## lead bismuth oxyiodide [No. 63]
a Pourbaix diagram (r2SCAN, with tabulated energies of ions and oxides) results
worst-case fractional loss of atoms other than oxygen and hydrogen by dissolution or gas release in the window pH 5 to 9, 0.6 to 1 V: 56 %
volume of O-bearing solid decomposition products relative to the original material where it is least stable (pH 5 to 9, 0.6 to 1 V): 0.5
largest thermodynamic driving force for aqueous decomposition ΔG_pbx from 0.6 to 1 V at pH 5 to 9: 0.03 eV per atom
log10 of maximum solubility in mol/kg over pH 5 to 9 and 0.6 to 1 V: -4.4